DFT results

| Compound | Symmetry | Case | Method | Remark | Result | measured |
|---|---|---|---|---|---|---|
| C4H12F4O2Te2Sn2 | P-1 | - | rVV10 | without LO-TO splitting | highest zone-center phonon 3076 cm-1 | - |
| Hf₈Co₄As₃P | Cm | - | PBEsol+DMFT | - | largest lasting moment of a d shell in the paramagnet 0.127 μB; largest instantaneous moment of a d shell 1.438 μB; mass enhancement of the quasiparticles 1.123 | - |
| Hg₄ZnSeTe₄ | I4̄m2 | - | vdW-DF2 | - | volume 37.8 Å³/atom | - |
| Co5Al | P-62m | +2% biaxial strain in the (0001) plane | DFT (PBEsol) | - | density of states within about 0.2 eV of the Fermi level 1.235 states/eV per atom; spin polarisation near the Fermi level -61.71 %; largest spin moment on one atom 1.426 μB; magnetocrystalline anisotropy (positive for an easy axis) 0.041 meV/atom; magnetocrystalline anisotropy per volume (positive for an easy axis) 0.592 MJ/m³; orbital moment of the most magnetic element 0.075 μB | - |
| Hf3AuN | Pm-3m | +2% biaxial strain in the (110) plane, other dimensions held | r2SCAN meta-GGA | - | mean distance to the nearest neighbour 2.396 Å; shortest distance from N to its first shell of neighbours 2.215 Å; longest distance from N to its first shell of neighbours 2.237 Å | - |
| BaSrSbCl | R3m | - | HSE06 hybrid DFT | - | formation energy -1.74 eV/atom | - |
| CeAu₂Sn₂ intermetallic | I4/mmm | - | PET-OMat-S (machine-learned potential) | doubtful: it relaxed to a cell whose proportions differ from the given one's by over 8%; without LO-TO splitting | highest zone-center phonon 191 cm-1 | - |
| Cu₃AsTe₄ | Pm | - | r2SCAN meta-GGA | - | formation energy -0.02 eV/atom | - |
| Mn₃Fe₃Pt₂Ni₂ intermetallic | P4mm | - | optB88-vdW | - | magnetic moment 1.81 μB/atom | - |
| TiRu₅Al₄ intermetallic | P4/mmm | - | AM05 | - | density of states within about 0.2 eV of the Fermi level 0.764 states/eV per atom | - |
| ScInGaAlSe₆ | R3 | - | DFT (PBEsol) | - | hole mass (harmonic mean over directions) 0.396 m_e; shear modulus (Hill average) 14.54 GPa; Young's modulus (Hill average) 38.89 GPa; elastic constant C11 72.98 GPa; elastic constant C12 35.11 GPa | - |
| ruthenium titanium oxide (RuTi₂O₆) | P312 | lattice fixed to that of TaTi₂O₆ | HLE17 | - | magnetic moment 0.22 μB/atom | - |
| HfSn2S6 | - | sheet, +2.4% biaxial strain in its plane | DFT (PBEsol) | - | computed band gap 0.98 eV | - |
| chalcopyrite AgGaSe2 | I-42d | +2.25% shear strain between [110] and [001] | DFT (PBEsol) | doubtful: the gap is so narrow that the bands may be inverted | electron effective mass 0.04 m_e | - |
| V₈Ag intermetallic | I4/mmm | - | PET-MAD-S 1.6 (machine-learned potential) | - | bulk modulus 155 GPa | - |
| Mo3InC2 | P63/mmc | - | TPSS | - | density of states within about 0.4 eV of the Fermi level 0.692 states/eV per atom | - |
| ZrGa₃ intermetallic | I4/mmm | - | DFT (PBEsol) | - | volume 16.9 Å³/atom | volume 17.21 Å³/atom (diffraction) |
| Ca2Au2Ga3Al | Cm | at 4 GPa | r2SCAN meta-GGA | - | volume 18.7 Å³/atom | - |
| Mn₄AgAl₅ intermetallic | P4/mmm | - | PET-OMat-S (machine-learned potential) | - | lowest optical phonon at the zone centre (negative if imaginary) 56.11 cm⁻¹ | - |
| TbYIn₂Al₄ intermetallic | P4/mmm | - | DFT (PBEsol) | - | density 5.969 g/cm³; mean distance to the nearest neighbour 3.050 Å; lattice constant a 4.362 Å; lattice constant c 8.558 Å; mean distance from the Tb site to its 12 nearest neighbours 3.058 Å | - |
| YZr₂Al₄ intermetallic | I4/mmm | - | MACE-MPA-0 (machine-learned potential) | - | volume 20.2 Å³/atom | - |
| HfMoSe3Te | Pm | - | HSE06 hybrid DFT | - | computed band gap 0.00 eV | - |
| CaCdOS | P6₃mc | - | r2SCAN meta-GGA | - | formation energy -1.91 eV/atom | - |
| zirconium niobium aluminum carbide (Zr₃NbAl₂C₂) | P3m1 | - | MACE-MPA-0 (machine-learned potential) | - | elastic constant C44 88.46 GPa; Poisson's ratio (Hill average) 0.251; longitudinal speed of sound in a polycrystal 6.654 km/s; transverse speed of sound in a polycrystal 3.837 km/s; elastic Debye temperature 497.2 K | - |
| Ag5Pd5Sn2 | Pmmm | - | DFT-LDA | - | density of states within about 0.4 eV of the Fermi level 0.360 states/eV per atom | - |
| titanium tin sulfide (TiSn₃S₈) | P3m1 | under uniaxial strain of +1% in the [11̄00] direction | PBE0-1/3 | - | computed smallest direct gap 2.789 eV | - |
| NaCaHfNbO₆ | F4̄3m | - | DFT (PBEsol) | - | volume 12.9 Å³/atom | - |
| potassium palladium sulfide (K₂PdS₂) | Cmc2₁ | - | r2SCAN meta-GGA | - | computed band gap 1.36 eV | - |
| 8H-SiC | P63mc | +5.4% shear strain between [11-20] and [1-100] | r²SCAN+rVV10 | - | onset of strong absorption (10 per μm) 5.045 eV; reflectance at 589 nm 20.55 %; refractive index at 589 nm 2.659; extinction coefficient at 589 nm 0.000; refractive index at 193 nm 4.024; extinction coefficient at 193 nm 1.162 | unstrained SiC (moissanite): refractive index 2.65 (single crystal, synthetic gemstone) |
| NbZrB2 | Amm2 | - | MACE-MPA-0 (machine-learned potential) | - | volume 12.4 Å³/atom | - |
| YHfNO2 | I212121 | at 5 GPa | r2SCAN meta-GGA | - | volume 12.7 Å³/atom | - |
| Hf4NbS8Te2 | P3m1 | +2% uniaxial strain along [11-20] | r²SCAN+SOC | - | density of states within about 0.4 eV of the Fermi level 0.292 states/eV per atom | - |